Calculated properties

compound  symmetry  case  theory  result  observed
CaI$_2$  P-3m1  -  r2SCAN+rVV10, corrected for spin-orbit coupling  computed direct gap E$_g$^dir 4.45 eV  -
hcp Cd  -  -  vdW-DF-cx  G$_{iso}$ 24.9 GPa; E$_{iso}$ 65.0 GPa; Poisson coefficient ν in the isotropic approximation 0.305; elastic stiffness coefficient c$_{11}$ 127 GPa; elastic stiffness coefficient c$_{12}$ 50.7 GPa; elastic stiffness coefficient c$_{13}$ 35.9 GPa  shear modulus = 24.1 GPa, Young's modulus = 55 GPa (close-packed hexagonal), Poisson's ratio = 0.3 (293 K, isotropic solid), C11 = 110 GPa (hcp, single crystal, 298 K), C12 = 39.8 GPa (hcp, single crystal), C13 = 41 GPa
rock-salt LiCl  Fm-3m  on the r2SCAN structure  r2SCAN with independent particles and G0W0's gap, at long wavelengths  refractive index 1.64; birefringence δ 0.000  refractive index = 1.662 (NaCl type, at 589 nm, 291 K)
Ni2Si  Pnma  -  r2SCAN+D3  G$_{iso}$ 77.6 GPa; E$_{iso}$ 209 GPa; Poisson coefficient ν in the isotropic approximation 0.346; elastic stiffness coefficient c$_{11}$ 277 GPa; elastic stiffness coefficient c$_{12}$ 167 GPa; elastic stiffness coefficient c$_{13}$ 161 GPa  Young's modulus = 160.88 GPa
cubic Laves phase YFe$_2$  -  -  revPBE+D3  unit-cell parameter a 7.160 Å  a = 7.357 Å (C15 cubic Laves phase, 300 K, powder XRD)
EuCdGeSe$_4$  Ama2  -  rVV10  m$_{spin}$(Eu) 6.73 μ_B  -
YbAgGe  P-62m  -  PBE  G$_{iso}$ 31.5 GPa; E$_{iso}$ 81.7 GPa; Poisson coefficient ν in the isotropic approximation 0.296; elastic stiffness coefficient c$_{11}$ 99.7 GPa; elastic stiffness coefficient c$_{12}$ 42.2 GPa; elastic stiffness coefficient c$_{13}$ 56.6 GPa  C11 = 61.8 GPa (hexagonal, single crystal, 4.2 K, zero field, ultrasonic phase comparison)
fcc Ca  Fm-3m  -  RPBE  elastic stiffness coefficient c$_{33}$ 21.0 GPa; elastic stiffness coefficient c$_{44}$ 13.9 GPa; elastic stiffness coefficient c$_{66}$ 13.9 GPa  C44 = 14 GPa (single crystal)
orthorhombic perovskite CaZrO$_3$  -  -  optB88-vdW  elastic stiffness coefficient c$_{33}$ 257 GPa; elastic stiffness coefficient c$_{44}$ 80.5 GPa; elastic stiffness coefficient c$_{66}$ 91.6 GPa  -
fluorite-type SrF$_2$  -  -  revTPSS  G$_{iso}$ 35.7 GPa; E$_{iso}$ 90.9 GPa; Poisson coefficient ν in the isotropic approximation 0.275; elastic stiffness coefficient c$_{11}$ 119 GPa; elastic stiffness coefficient c$_{12}$ 41.3 GPa; elastic stiffness coefficient c$_{13}$ 41.3 GPa  shear modulus = 34.95 GPa (fluorite, 298 K, Hill average of single-crystal constants, ultrasonic pulse), Young's modulus = 89 GPa, Poisson's ratio = 0.289 (fluorite, 300 K, Hill average of single-crystal constants, ultrasonic pulse), C11 = 123.5 GPa (fluorite, single crystal, 300 K, ultrasonic), C12 = 43.05 GPa (fluorite, single crystal, 300 K, ultrasonic)
marcasite-type CrSb$_2$  -  -  optB86b-vdW  ΔE$_f$ 0.1 eV/atom  -
hcp Sc  -  -  rVV10  unit-cell parameter a 3.306 Å; c lattice constant 5.139 Å  a = 3.308, c = 5.267 Å (close-packed hexagonal)